DFT results

| compound | space group | system | functional | remark | result | expt. |
|---|---|---|---|---|---|---|
| face-centered cubic lanthanum | - | - | PW91 | - | theoretical band gap 0.0 eV | band gap = 0 eV (fcc, a metal, no gap) |
| GeSiN2O | Cc | (010) surface, 5.6 Å film | DFT-LDA | - | electron affinity 4.3 eV | - |
| tetragonal potassium niobate | - | neutral K-site vacancy, 30-atom supercell, referenced to the pure elements | r2SCAN+D3(BJ) | doubtful: it includes the strain energy of another functional's geometry | defect formation energy 5.3 eV | - |
| L12 Pd<sub>3</sub>Au | - | - | GGA-PBEsol | doubtful | mean Fermi velocity 2.547 10⁵ m/s | - |
| HfPtSe<sub>3</sub>Te | Pm, #6 | two-dimensional structure, 2-layer stack | r2SCAN+D3(BJ) | doubtful | electron affinity 5.0 eV | - |
| Ta<sub>3</sub>WN<sub>4</sub> | P-6m2, #187 | neutral Ta-site vacancy (site 1 of 2), 32-site supercell | MS2 | - | density of states within about 0.4 eV of the Fermi level 0.225 states/eV per atom | - |
| lithium iron arsenide (LiFeAs) | P4/nmm, #129 | - | GGA-PBE | - | lattice constant a 3.782 Å; lattice constant c 6.132 Å; density 5.214 g/cm³; mean distance to the nearest neighbour 2.464 Å; shortest distance between two atoms 2.345 Å | a = 3.768, c = 6.315 Å (100 K, diffraction) |
| ordered PbS<sub>0.8</sub>Te<sub>0.2</sub> | P-1, #2 | - | GGA-PBE | - | lattice constant a 4.324 Å; lattice constant b 7.471 Å; lattice constant c 9.715 Å; density 7.473 g/cm³; mean distance to the nearest neighbour 2.986 Å; mean distance from Te to its 6 nearest neighbours 3.210 Å | - |
| ordered TiPtGe<sub>0.5</sub>Si<sub>0.5</sub>(11-20) surface | R3m, #160 | 4.2 Å thick film | GGA-PBEsol | - | work function 4.2 eV | - |
| ordered Si<sub>0.5</sub>Ge<sub>2.5</sub>N<sub>4</sub> | R-3m, #166 | - | GGA-PBEsol | - | hole mass (harmonic mean over directions) 0.756 m_e; shear modulus (Hill average) 179.4 GPa; Young's modulus (Hill average) 432.4 GPa; highest zone-centre vibration of the computed cell 848.6 cm⁻¹; energy of mixing from Si3N4 and Ge3N4 in the Fd-3m structure -0.483 meV/atom; Poisson's ratio (Hill average) 0.205 | - |
| tetragonal zinc orthotitanate | - | - | HSE06 hybrid DFT | - | theoretical widest gap near the Fermi level 4.072 eV; theoretical gap between filled and empty levels 4.072 eV | Zn2TiO4 (cubic inverse spinel, Fd-3m): optical gap = 3.56 eV (direct Tauc plot, phase assigned within multiphase powder, diffuse reflectance Tauc plot) |
| GeSi<sub>4</sub>C | P3m1, #156 | neutral Si-site vacancy (site 2 of 4), 24-atom supercell, referenced to the pure elements | r2SCAN meta-GGA | - | defect formation energy 3.5 eV | - |
| hafnium nitride (HfN) | P6<sub>3</sub>/mmc, #194 | (10-10)-oriented surface, 5.4 Å thick film | vdW-DF-C09 | - | theoretical band gap 0.0 eV | bulk HfN (Fm-3m): band gap = 0 eV (a metal, no gap) |
| TaMoS4 | Pmmn | Se substituting for S (next to 1 Mo and 2 Ta), 1 in 16 | r2SCAN+D3(BJ) | - | density of states within about 0.4 eV of the Fermi level 0.377 states/eV per atom | - |
| GeSi<sub>2</sub>(010) surface | Imm2, #44 | 17.7 Å film with H-terminated surfaces | GGA-PBE | - | ionization energy 4.5 eV | - |
| C11b NbSi2 | I4/mmm | (001) surface, 12.3 Å film | MACE-MPA-0 (machine-learned potential) | - | surface energy 1.9 J/m2 | - |
| As2Se3 | C2/m | sheet, 2 layers | revTPSS | - | electron affinity 4.4 eV | - |
| sudburyite (PdSb) | P63/mmc | (11-20) surface, 8.1 Å film | DFT-LDA | - | work function 5.0 eV | - |
| Ni3Sn | P63/mmc | (0001) surface, 8.4 Å film | GGA-PBEsol | - | work function 4.8 eV | - |
| TaNb<sub>2</sub>P<sub>3</sub> | P-6m2, #187 | vanadium at the Nb position, 1/8 substitution | GGA-PBE | - | density of states within about 0.4 eV of the Fermi level 0.292 states/eV per atom | - |
| ordered Ga<sub>0.5</sub>Al<sub>0.5</sub>As<sub>0.5</sub>Sb<sub>0.5</sub> | Cm, #8 | - | PET-OMat-S (machine-learned potential) | - | elastic Debye temperature 293.6 K | - |
| ordered Ta<sub>2.5</sub>Nb<sub>1.5</sub>CN | Pm, #6 | - | GGA-PBEsol | - | density of states within about 0.4 eV of the Fermi level 0.375 states/eV per atom; energy of mixing from Nb4CN and Ta4CN in the P21/m structure -6.121 meV/atom | - |
| Ge<sub>2</sub>Bi<sub>2</sub>Te<sub>5</sub> | Cm, #8 | - | PET-OMAD-S (machine-learned potential) | - | highest zone-centre vibration of the computed cell 160.2 cm⁻¹ | - |
| ordered Cd<sub>0.5</sub>Zn<sub>0.5</sub>S<sub>0.75</sub>Te<sub>0.25</sub>(11-20) surface | P3m1, #156 | 10.1 Å thick film | PET-OMAD-S+D3(BJ) (machine-learned potential) | - | surface energy 0.4 J/m2 | - |